First-principles data

When rhombohedral Fe7Co8Sn (R-3m) is calculated with DFT-r2SCAN, the shear elastic modulus is 109 GPa and the elastic modulus is 275 GPa.
We ran DFT-r2SCAN on V5B2As (I4/mcm) and found that its average volume per atom is 11.2 Å³ per atom.
When cubic Ti3FeCo2N (Fd-3m) is calculated with DFT-r2SCAN, the bulk modulus K is 197 GPa.
When orthorhombic W3N5 (Cmcm) is calculated with DFT-r2SCAN, the average volume per atom is 9.3 Å³ per atom.
When orthorhombic Cu2BeO4 (Pnma) is calculated with DFT-r2SCAN, the bulk modulus K is 197 GPa.
When monoclinic ScAlSiO5 (P21/c) is calculated with DFT-r2SCAN, the formation enthalpy is -3.34 eV/atom.
We ran DFT-r2SCAN on monoclinic NiSiSb (P21/c) and found that its volumetric mass density is 6.76 g/cm^3, its energy relative to competing phases is 181 meV per atom, its energy of cohesion is 4.09 eV/atom and its Fermi-level density of states is 0.11 per eV per atom.
When rhombohedral Cr2OsC (R-3m) (spin-unpolarized) is calculated with DFT-r2SCAN, the shear elastic modulus is 193 GPa and the elastic modulus is 483 GPa.
We ran r2SCAN+U+rVV10 on Ga2SnVO4 (P-1) and found that its magnetization M is 0.00 μ_B/atom.
We ran r2SCAN+rVV10 on cubic palladium monocarbide (PdC) (F-43m) and found that its magnetization M is 0.00 μ_B/atom.
We ran DFT-r2SCAN on orthorhombic Cs2MgGe4 (Imm2) and found that its magnetization M is 0.00 μ_B/atom.
We ran DFT-r2SCAN on monoclinic Cs5KAsI3 (P21/c) and found that its volumetric mass density is 3.76 g/cm^3, its energy relative to competing phases is 26 meV per atom and its energy of cohesion is 2.31 eV/atom.
We ran DFT-r2SCAN on the (211) facet of cubic PrCd3 (Fm-3m) and found that its work function φ is 3.50 eV.
We ran r2SCAN+U+rVV10 on triclinic MnInO(AsO4) (P-1) and found that its calculated bandgap energy is 0.71 eV.
When tetragonal YCoC (P42/mmc) is calculated with DFT-r2SCAN, the largest site-resolved magnetic moment is 1.34 Bohr magnetons, the magnetic polarization J is 0.00 T, the absolute value of the spin polarization at EF is 0.00 % and the energy gain of the FM state over the most stable alternative spin configuration is -70 meV per magnetic atom.
When Zr2FePd (Fm-3m) is calculated with DFT-r2SCAN (remark: the magnetic order is undecided), the largest site-resolved magnetic moment is 2.10 Bohr magnetons, the magnetic polarization J is 0.11 T, the absolute value of the spin polarization at EF is 28 % and the energy gain of the FM state over the most stable alternative spin configuration is 2 meV per magnetic atom.
We ran DFT-HSE06 on tetragonal Au2MoO6 (P42/mnm) and found that its calculated bandgap energy is 1.34 eV.
We ran DFT-r2SCAN on monoclinic ZrNb3Mn8 (Cm) and found that its bulk modulus K is 100 GPa.
When TaRh3Ge3 (Pnma) is calculated with DFT-r2SCAN, the average volume per atom is 16.0 Å³ per atom.
We ran DFT-r2SCAN on triclinic Ge5SiO12 (P-1) and found that its calculated smallest direct band-gap energy Eg,dir is 3.37 eV.
When trigonal Co3Pt2O7 (P3) is calculated with DFT-r2SCAN, the formation enthalpy is -0.97 eV/atom.
We ran r2SCAN+rVV10 on orthorhombic Y2FeS4 (Cmc21) and found that its largest site-resolved magnetic moment is 3.44 Bohr magnetons, its magnetic polarization J is 0.00 T and its energy gain of the FM state over the most stable alternative spin configuration is -10 meV per magnetic atom.
When rhombohedral HgZn3Se3S (R3m) is calculated with DFT-HSE06, the calculated bandgap energy is 1.73 eV.
When triclinic CaPd5C3 (P1) is calculated with DFT-r2SCAN, the formation enthalpy is -0.18 eV/atom.
When cubic Cs2KScF6 (Fm-3m) is calculated with DFT-HSE06, the calculated bandgap energy is 9.17 eV.
When monoclinic NaAgFe2S4 (P21) is calculated with DFT-r2SCAN, the shear elastic modulus is 14 GPa and the elastic modulus is 37 GPa.
When LaGeP2 (P1) is calculated with r2SCAN+rVV10, the magnetization M is 0.00 μ_B/atom.
When rhombohedral YbCd7Al4As4S8 (R3m) is calculated with r2SCAN+rVV10, the bulk modulus K is 65 GPa.
When the (104) facet of tetragonal AgHg2InTe4 (I-42m) is calculated with r2SCAN+rVV10, the specific surface energy is 0.35 J/m².
We ran DFT-r2SCAN on YNi9In2 (P4/mbm) and found that its volumetric mass density is 8.75 g/cm^3, its energy relative to competing phases is 4 meV per atom, its energy of cohesion is 4.45 eV/atom and its Fermi-level density of states is 0.76 per eV per atom.
We ran DFT-r2SCAN on monoclinic PrZn3MnN4 (C2/m) and found that its volumetric mass density is 6.57 g/cm^3 and its energy relative to competing phases is 20 meV per atom.
When HfO2 (Pbcn) is calculated with the learned potential PET-MAD, at its own relaxed structure and not DFT's, the volume V after geometry optimisation with a machine-learned force field is 12.24 Å³ per atom, the formation energy ΔEf with structures relaxed and evaluated by a machine-learned interatomic potential is -3.781 eV/atom and the energy relative to competing phases from a machine-learning potential at its own optimized geometries is 29 meV per atom. Experimentally, HfO2 (P21/c) has a volume of 11.53 Å³/atom (diffraction). Experimentally, HfO2 (phase not stated) has a formation enthalpy of -273.6 kcal/mol (298.15 K, combustion calorimetry).